First-principles data

Q: What does DFT-PBEsol give for Pt1 S1 [P42/m] (-1.5% biaxial strain parallel to (001)) (remark: without LO-TO splitting)?
A: The highest optical phonon frequency at Γ is 450 1/cm.

Task: estimate the DFT-PBEsol result for Cd1 La1 Sn1 [P63/mmc] (remark: without LO-TO splitting).
Answer: highest optical phonon frequency at Γ 165 1/cm

Task: estimate the DFT-HSE06 result for Ag4SnBi [P4/mmm] (remark: without LO-TO splitting).
Answer: highest optical phonon frequency at Γ 122 1/cm

Task: estimate the DFT-PBEsol result for Cu2ZnSnS4 [I-4] (+3.6% biaxial strain in the (001) plane, other dimensions held) (remark: without LO-TO splitting).
Answer: highest optical phonon frequency at Γ 304 1/cm
Experiment gives unstrained Cu2ZnSnS4 (I-4) a highest zone-centre phonon of 352 cm⁻¹ (single crystal, polarised Raman scattering).

Q: What does DFT-PBEsol give for H3 K2 Rb1 [Immm] (remark: without LO-TO splitting)?
A: The highest optical phonon frequency at Γ is 871 1/cm.

Q: What does DFT-PBEsol give for Au1 Pd2 Zn1 [P4/mmm] (remark: without LO-TO splitting)?
A: The highest optical phonon frequency at Γ is 208 1/cm.

Task: estimate the DFT-r2SCAN result for BaSrCdF6 [Imm2] (remark: without LO-TO splitting).
Answer: highest optical phonon frequency at Γ 358 1/cm

Q: What does DFT-r2SCAN give for In2Ga2As3Sb [P3m1] (+1.6% uniaxial strain along [1-100]) (remark: without LO-TO splitting)?
A: The highest optical phonon frequency at Γ is 250 1/cm.

Task: estimate the DFT-r2SCAN result for FrAu2CuSe2 [C2/m] (+2% uniaxial strain along [010]) (remark: without LO-TO splitting).
Answer: highest optical phonon frequency at Γ 301 1/cm

Q: What does DFT-r2SCAN give for Au1 F6 K2 Na1 [Fm-3m] (remark: doubtful: the cells may be in different spin or electronic states, so their differences needn't come from the stated change; without LO-TO splitting)?
A: The highest optical phonon frequency at Γ is 510 1/cm.

Q: What does DFT-r2SCAN give for Al2 O3 [R3m] (-1.5% biaxial strain parallel to (0001)) (remark: without LO-TO splitting)?
A: The highest optical phonon frequency at Γ is 940 1/cm.
Experiment gives unstrained Al2 O3 (corundum, R-3c) a highest zone-centre phonon of 751 cm⁻¹ (ceramic, Raman backscattering).

Q: What does DFT-HSE06 give for Hf1 Pt1 Zn2 [Fm-3m] (remark: without LO-TO splitting)?
A: The highest optical phonon frequency at Γ is 211 1/cm.

Q: What does DFT-r2SCAN give for Al2CO [P-4m2] (+1% biaxial strain in the (001) plane) (remark: without LO-TO splitting)?
A: The highest optical phonon frequency at Γ is 808 1/cm.

Q: What does PET-OMAD-S (machine-learned potential) give for Ge1 Mg2 Se4 [Fd-3m] (external pressure of 1.5 GPa) (remark: without LO-TO splitting)?
A: The highest optical phonon frequency at Γ is 302 1/cm.

Task: estimate the DFT-PBEsol result for NbGe2 [P6222] (remark: without LO-TO splitting).
Answer: highest optical phonon frequency at Γ 265 1/cm

Task: estimate the DFT-HSE06 result for Cd2 Cl7 K3 [I4/mmm] (lattice fixed to that of Rb3Cd2Cl7) (remark: without LO-TO splitting).
Answer: highest optical phonon frequency at Γ 227 1/cm

Q: What does DFT-r2SCAN give for Fe1 Ni10 Pt1 [C2/m] (-0.8% axial strain in the [010] direction) (remark: without LO-TO splitting)?
A: The highest optical phonon frequency at Γ is 289 1/cm.

Task: estimate the PET-OMat-S (machine-learned potential) result for ordered AlTlS0.5Se1.5 [P3m1] (-1% biaxial strain parallel to (0001)) (remark: without LO-TO splitting).
Answer: highest optical phonon frequency at Γ 380 1/cm

Task: estimate the SevenNet-0 (machine-learned potential) result for Cd1 F6 Rb1 Y1 [P312] (remark: without LO-TO splitting).
Answer: highest optical phonon frequency at Γ 426 1/cm

Task: estimate the PET-OMat-S (machine-learned potential) result for B1 P2 Sb1 [P3m1] (remark: without LO-TO splitting).
Answer: highest optical phonon frequency at Γ 638 1/cm

Task: estimate the r2SCAN+D3(BJ) result for bulk Janus 3R-MoSSe (remark: without LO-TO splitting).
Answer: highest optical phonon frequency at Γ 442 1/cm
In experiments on MoSSe (P3m1), the highest zone-centre phonon is 442 cm⁻¹ (film, 1 layer, 10 K, Raman).

Task: estimate the DFT-r2SCAN result for As3 B4 In2 Sb3 [P3m1] (remark: without LO-TO splitting).
Answer: highest optical phonon frequency at Γ 636 1/cm

Task: estimate the DFT-PBEsol result for SnGe3Si6 [R3m] (+1.2% biaxial strain in the (0001) plane) (remark: without LO-TO splitting).
Answer: highest optical phonon frequency at Γ 466 1/cm

Q: What does DFT-PBEsol give for α-AgGaO2 (-3% axial strain in the [0001] direction) (remark: without LO-TO splitting)?
A: The highest optical phonon frequency at Γ is 694 1/cm.
In experiments on unstrained AgGaO2 (3-layer polytype, R-3m), the highest zone-centre phonon is 674 cm⁻¹ (powder, Raman).

Q: What does PET-OMat-S (machine-learned potential) give for In2Al3N2Sb3 [R3m] (remark: without LO-TO splitting)?
A: The highest optical phonon frequency at Γ is 660 1/cm.

Task: estimate the DFT (LDA) result for Br2 Hf1 I4 Tl2 [C2/m] (remark: without LO-TO splitting).
Answer: highest optical phonon frequency at Γ 214 1/cm

Q: What does N12-SX give for MgAg2SiSe4 [I-42m] (remark: without LO-TO splitting)?
A: The highest optical phonon frequency at Γ is 426 1/cm.

Task: estimate the r2SCAN+D3(BJ)-ATM result for Cs2SnBrI3 [Immm] (remark: without LO-TO splitting).
Answer: highest optical phonon frequency at Γ 96 1/cm

Task: estimate the DFT-r2SCAN result for AuBiOSe [Cmme] (remark: without LO-TO splitting).
Answer: highest optical phonon frequency at Γ 401 1/cm

Q: What does DFT-PBEsol give for Na3TeF [Pm-3m] (-2.4% biaxial strain in the (001) plane) (remark: without LO-TO splitting)?
A: The highest optical phonon frequency at Γ is 296 1/cm.

Task: estimate the SevenNet-0 (machine-learned potential) result for Ga2Al2P3Sb [P3m1] (remark: without LO-TO splitting).
Answer: highest optical phonon frequency at Γ 396 1/cm

Q: What does DFT-r2SCAN give for TaWAl2 [Pm] (remark: without LO-TO splitting)?
A: The highest optical phonon frequency at Γ is 374 1/cm.